Computed values

Formula  Symmetry  System  Functional  Calculated largest energy gap near the Fermi level [eV]  Calculated electronic gap between occupied and empty levels [eV]  observed
Lu2Si2O7  P41212, No. 92  neutral O monovacancy (site 3 of 4), periodic cell with 44 atoms  DD-RSH-CAM  7.343  7.343  undoped Lu2Si2O7 (C2/m): optical gap = 7.15 eV (10 K, exciton peak in synchrotron VUV luminescence excitation)
BeHgS2  R3m, No. 160  neutral interstitial Hg, periodic cell with 28 atoms  DFT-HSE06  1.931  1.931  -
PbFAt  -  Ag atom occupying a Pb lattice site in a sheet, 1-in-8 replacement  DFT-r2SCAN  1.766  0.000  -
RbPb2Br5  I4/mcm, No. 140  neutral Pb monovacancy, periodic cell with 32 atoms  DD-RSH-CAM  3.120  3.120  undoped RbPb2Br5 (tetragonal layered, I4/mcm): optical gap = 3.51 eV (powder, optical absorption spectroscopy)
Sr5CaO6  C2/m  S substituting for O (site 2 of 2), 1 in 24  DD-RSH-CAM  6.138  6.138  -
2H delafossite CuAlO2  -  Se atom occupying an O lattice site, 1-in-16 replacement  DFT-PBEsol  1.171  1.171  -
RbLiTe  P4/nmm, No. 129  -  DFT-HSE06  3.099  3.099  -
Cs2PbF6  P-3m1  neutral Pb interstitial, 27-atom cell  DFT-HSE06  2.683  2.572  -